First-principles data

- barium nitridoborate (P212121), +1.6% biaxial strain in the (001) plane: GGA-PBEsol unit cell dimension a 4.274 angstrom, unit-cell edge length b 11.15 angstrom, c-axis length 14.37 angstrom, theoretical density 4.752 g/cc, avg. NN distance rNN 1.813 angstrom, min. B–1NN distance 1.343 angstrom; vs expt.: Ba3B2N4 (P212121): a = 4.247, b = 11.056, c = 14.757 Å (diffraction, on the paper's own axes)
- ordered Na0.5Li0.5Ba3N (P-6m2): RPBE electronic density of states near the Fermi level (within about 0.2 eV) 0.670 states/eV per atom, second-order elastic constant C11 24.71 GPa, second-order elastic constant C12 16.30 GPa, second-order elastic constant C13 3.13 GPa, second-order elastic constant C33 50.88 GPa, second-order elastic constant C44 -3.05 GPa
- ReWSe4 (P-6m2), at 2 GPa: PBE+D3(BJ) electronic density of states near the Fermi level (within about 0.2 eV) 0.521 states/eV per atom
- ordered In0.75Ga0.25P (P-43m): PBE+D3 ΔEf -0.3 eV per atom
- ordered Mg0.4Cd0.2Zn0.4Te (Imm2): r²SCAN+D3(BJ)-ATM effective mass of electrons 0.15 m_0
- ScYAl2O6 (R3): LDA (remark: doubtful: it includes the strain energy of another functional's geometry) ΔEf -3.6 eV per atom
- Ni2Pt3Co5 (P2/m): MACE-MPA-0 (machine-learned potential) cell volume per atom 13 Å³/atom
- AlGaInSb3 (P3m1), +2% uniaxial strain along [1-100], other dimensions held: GGA-PBEsol strain-induced change in total energy 2.767 meV/atom, uniaxial stress (tension positive) 1.612 GPa
- AlCuFe2 (Pmmm): RPBE theoretical band gap 0.0 eV
- BaLa2FeO6 (R-3): GGA-PBEsol ΔEf -2.6 eV per atom
- GeSi2N4 (Cc), -1% biaxial strain in the (001) plane: GFN1-xTB (tight binding) (remark: doubtful) harmonic average of the effective mass of holes over crystal directions 2.682 m_0
- rock-salt zirconium(III) nitride: GGA-PBE second-order elastic constant C44 115.8 GPa, ν_VRH 0.255, longitudinal sound velocity vl (polycrystalline) 7.875 km s⁻¹, polycrystalline transverse sound velocity 4.519 km s⁻¹, Debye temperature from elastic constants 650.2 K; vs expt.: C44 138 GPa (rock salt), Poisson's ratio 0.25, Debye temperature 515 K (calorimetric)